Simulation summary

With DFT (PBEsol), we obtain for cubic BaCl2 [Fm-3m] a computed minimum direct energy gap of 5.530 eV.
With DFT (PBEsol), we obtain for Al3PAs2 [P3m1, trigonal] ((10-10) plane strained biaxially by +2%, remaining dimensions unchanged) a computed minimum direct energy gap of 1.738 eV.
With GW (G0W0 from PBE), we obtain for t-zirconia (+1% (001) biaxial strain) a computed minimum direct energy gap of 5.435 eV. Measurements on ZrO2 (tetragonal, P42/nmc) find a smallest direct gap of 5.87 eV (film, nanostructure, 5 nm layers in Al2O3 nanolaminate, Al2O3 absorption subtracted, optical transmission and reflection).
With HSE06@PBE, we obtain for rock-salt lead selenide a computed minimum direct energy gap of 0.529 eV. Measurements on PbSe (Fm-3m) find a smallest direct gap of 0.29 eV (rocksalt, 300 K).
Calculations on magnesium cadmium telluride (MgCdTe2) [P-4m2, tetragonal] with DFT-LDA yield a computed minimum direct energy gap of 1.274 eV.
With rSCAN, we obtain for diamond cubic Si [Fd-3m] a computed minimum direct energy gap of 2.730 eV. As measured, it has a smallest direct gap of 3.4 eV (300 K).
With PBE0, we obtain for w-boron nitride [P63mc, hexagonal] (pressurized to 9 GPa) a computed minimum direct energy gap of 10.82 eV. In the lab, BN (hexagonal (layered), P63/mmc) shows a smallest direct gap of 6.42 eV (film, 300 K, photocurrent excitation spectroscopy).
With DFT (PBEsol), we obtain for Sr3NAs [Pm-3m] a computed minimum direct energy gap of 0.346 eV.
With HSE03, we obtain for CdTe (cadmium telluride) (pressurized to 1.5 GPa) a computed minimum direct energy gap of 1.390 eV. As measured, CdTe (F-43m) at ambient pressure has a band gap of 1.45 eV (298 K).
With PBE+D3, we obtain for CdI2 (cadmium iodide) [R-3m, rhombohedral] a computed minimum direct energy gap of 2.223 eV. In experiments on CdI2 (P63mc), the smallest direct gap is 3.8 eV (at an unstated temperature, by optical reflectivity, on a single crystal).
With HSE06 hybrid DFT, we obtain for cubic potassium antimonide a computed minimum direct energy gap of 1.361 eV. In experiments on it, the band gap is 1.4 eV (cubic, p-type).
With GW (G0W0 from PBE), we obtain for gallium aluminum nitride (Ga2AlN3) [P3m1, trigonal] a computed minimum direct energy gap of 3.609 eV. In the lab, Ga2AlN3 (alloy, P63mc) shows a band gap of 4.09 eV (film, photoluminescence peak).